Computed values

With optB86b-vdW, we obtain for V6GaSb in Pm-3 (in the V6SnSb lattice) a density of states within about 0.2 eV of the Fermi energy of 1.692 states/eV per atom. With PBEsol, we obtain for La2Rh4NiPdB2 in I4/mmm an atomic volume of 15 Å^3/atom. With optB88-vdW, we obtain for SnGeHfO6 in P312 an E_f of -2.4 eV/atom. Calculations on CuAuGa2S4 in I-4 with r²SCAN yield a calculated density of 5.528 g/cm³, a mean distance to the closest neighbouring atom of 2.319 Å, a length of lattice vector a of 5.468 Å, a lattice parameter c of 10.61 Å and a Ga-site bond length averaged over the 4 nearest neighbours of 2.297 Å. Calculations on RbHS in P21/m ((010) in-plane biaxial strain of +1.5%) with r²SCAN yield a length of lattice vector a of 4.656 Å, a lattice parameter b of 5.076 Å, a lattice parameter c of 7.002 Å, a calculated density of 2.428 g/cm³, a mean distance to the closest neighbouring atom of 1.924 Å and a minimum first-shell distance around S of 1.345 Å. Calculations on SrMg6In2 in P4/mmm with PBEsol (remark: without LO-TO splitting) yield a highest Γ-point phonon frequency of 242 1/cm. Calculations on ScAg2Si2 in I4/mmm (in the EuAg2Si2 lattice) with HSE06 yield a density of states within about 0.2 eV of the Fermi energy of 0.236 states/eV per atom. With PBEsol+D3, we obtain for BaSrS2O8 in R-3 (pressure: 5 GPa) a theoretical band gap E_g of 6.3 eV. With B3PW91, we obtain for CuCrO2 in Cmcm (+3% [100] uniaxial strain, lateral dimensions fixed) a maximum local spin moment of 2.841 μ_B. Measurements on unstrained CuCrO2 (R-3m) find an ordered moment of 2.8 μB (single crystal, for Cr, 5 K, neutron diffraction). Calculations on Ti6Si2As in P-62m with PET-OMAD-S (machine-learned potential) yield an E_f of -0.8 eV/atom. Calculations on Y2ZnAl in P4/mmm with LDA yield an E_f of -0.4 eV/atom. Calculations on GaAlPAs in R3m with HSE03 yield a theoretical minimum direct energy gap of 1.933 eV.